Calculations on Cu12FeIn3 (space group P4/mmm) (on the lattice of FePt12In3) with r2SCAN yield a density of states within about 0.4 eV of the Fermi level of 0.419 states/eV per atom, a spin polarisation near the Fermi level of -22.67 % and a largest spin moment on one atom of 3.183 μB.

Calculations on TiVO4 (space group Pmc21) with HSE06 yield an energy of formation of -2.85 eV/atom.

With MACE-MPA-0 (machine-learned potential), we obtain for CaO8SrY2 (space group Cm) (remark: without LO-TO splitting) a top optical phonon of 915 cm-1.

With BEEF-vdW, we obtain for Ag3O4P (space group P-43n) (+2.25% biaxial strain in the (001) plane) a volume of 14.8 Å³/atom. Experiment gives unstrained Ag3O4P (P-43n) a volume of 13.68 Å³/atom (diffraction).

With PET-OMat-S (machine-learned potential), we obtain for Fe5Sn (space group P-3m1) (-3% biaxial strain in the (0001) plane) a volume of 12.5 Å³/atom.

With HSE06, we obtain for Pb2NbO4 (space group I4/mmm) (on the lattice of Ba2NbO4) a density of states within about 0.2 eV of the Fermi level of 0.344 states/eV per atom.

Calculations on CuNb4Rh (space group Cmmm) with PET-MAD-S 1.6 (machine-learned potential) (remark: without LO-TO splitting) yield a top optical phonon of 238 cm-1.

With PET-OMat-S (machine-learned potential), we obtain for Pt8Sn (space group I4/mmm) an elastic constant C44 of 55.38 GPa, a Poisson's ratio (Hill average) of 0.419, a longitudinal speed of sound in a polycrystal of 3.750 km/s, a transverse speed of sound in a polycrystal of 1.397 km/s and an elastic Debye temperature of 187.1 K.

Calculations on LaMg2P3Zn (space group P63/mmc) with HSE06 yield a mean electron mass of 0.43 m_e.

Calculations on tetrataenite (FeNi) (+2.25% uniaxial strain along [110]) with LDA yield a lowest optical phonon at the zone centre (negative if imaginary) of 204.7 cm⁻¹.

Calculations on Cd2HgC3N6 (space group C2/m) with r2SCAN yield a lattice constant a of 6.223 Å, a lattice constant b of 10.78 Å, a lattice constant c of 5.292 Å, a density of 5.548 g/cm³, a mean distance to the nearest neighbour of 1.522 Å and a β of the conventional cell of 113.0 °.

Calculations on N6Sn3W (space group Cmc21) with r2SCAN yield a volume of 12.8 Å³/atom.

Calculations on BaInSrZn6 (space group P-3m1) (P-3m1 order with 100% unlike pairs) with BLYP yield a density of states within about 0.4 eV of the Fermi level of 0.486 states/eV per atom.

With SevenNet-0 (machine-learned potential), we obtain for AlBGa2N4 (space group P-6m2) (remark: doubtful: it relaxed to a cell whose proportions differ from the given one's by over 8%) a lowest optical phonon at the zone centre (negative if imaginary) of -394.3 cm⁻¹.

With TM, we obtain for C2HgN2Se2 (space group C2/m) (at 2 GPa) a mean electron mass of 0.75 m_e.

Calculations on HfNbNiRu (space group P4mm) with PBEsol+SOC (remark: doubtful) yield a density of states within about 0.2 eV of the Fermi level of 0.971 states/eV per atom.